{"formula": "Al1 Ga1 N1 P1 (11-20) surface", "sg": "P3m1", "case": "5.3 Å thick film", "xc": "LAK", "IP [eV]": 5.70}
{"formula": "Al1 As1 Ge1 Se1 (1 1 0) surface", "sg": "P4/mmm", "case": "5.5 Å thick film", "xc": "PBE", "mean density of states in a window of roughly ±0.2 eV centred on EF [states/eV per atom]": 0.224}
{"formula": "Al3 B2 Ga1 N6", "sg": "Cm", "case": "Pb dopant on an Al site (Pb_Al) (site 3 of 3), 1 of 9 replaced", "xc": "HSE06@PBE", "theoretical widest gap in the density of states around EF [eV]": 2.228, "theoretical electronic gap between occupied and empty levels [eV]": 1.034, "total magnetic moment per cell [Bohr magnetons]": 1, "maximum site-projected spin moment [Bohr magnetons]": 0.136}
{"formula": "L12 Fe3Ni", "xc": "PBEsol", "remark": "doubtful: the cell and its end members may not have kept one structure", "mixing enthalpy (reference states: Fe and Ni, both in space group Fm-3m) [meV per atom]": -10.52}
{"formula": "PdSe", "sg": "P63/mmc", "xc": "r2SCAN", "average volume per atom [Å3/atom]": 18.4, "experiment": "PdSe (P42/mbc): volume = 19.50 Å³/atom (153 K, diffraction)"}
{"formula": "Al3 Mg5", "sg": "Amm2", "xc": "r2SCAN", "average volume per atom [Å3/atom]": 19.7}
{"formula": "In2AlPSb2", "sg": "Imm2", "case": "(010) surface, 4.4 Å film", "xc": "HSE06", "theoretical bandgap [eV]": 1.29}
{"formula": "Nb1 S2 Se2 W1", "sg": "P3m1", "case": "Bi dopant on a Nb site (Bi_Nb), 1 of 4 replaced", "xc": "PET-OMat-S (machine-learned potential)", "remark": "doubtful: it includes the strain energy of another functional's geometry", "ΔE_sub [eV]": 4.70}
{"formula": "Pd4 Y3", "sg": "R-3", "case": "Ni dopant on a Pd site (Ni_Pd) (site 2 of 3), 1 of 16 replaced", "xc": "r2SCAN", "mean density of states in a window of roughly ±0.4 eV centred on EF [states/eV per atom]": 0.489}
{"formula": "Nb1 Ni1 Si1 (1 1 0) surface", "sg": "F-43m", "case": "8.0 Å thick film", "xc": "PBE", "mean density of states in a window of roughly ±0.2 eV centred on EF [states/eV per atom]": 0.465}
{"formula": "delta-WN", "sg": "P-6m2", "xc": "SCAN", "remark": "doubtful: it includes the strain energy of another functional's geometry", "E_form [eV per atom]": -0.04, "experiment": "formation enthalpy = -24.5 kJ/mol (δ, WC-type, 298 K)"}
{"formula": "As1 Eu1 I1 Sr1 (11-20) surface", "sg": "R3m", "case": "8.9 Å thick film", "xc": "HSE06", "maximum site-projected spin moment [Bohr magnetons]": 6.751}
{"formula": "ordered Ga0.5Al0.5N (11-20) surface", "sg": "P3m1", "case": "4.7 Å thick film", "xc": "PBE+D3(BJ)", "IP [eV]": 5.49}
{"formula": "Ba1 Hf2 O6 Sr1", "sg": "Fm-3m", "xc": "r2SCAN", "average volume per atom [Å3/atom]": 14.1}
{"formula": "B1 PbS (0 0 1) surface", "case": "5.9 Å thick film", "xc": "PW91", "remark": "doubtful: it includes the strain energy of another functional's geometry", "E_surf [J/m²]": 0.11}
{"formula": "Br1 Cd3 Cl3 F2", "sg": "Fmm2", "xc": "PBEsol+D3(BJ)", "average volume per atom [Å3/atom]": 26.6}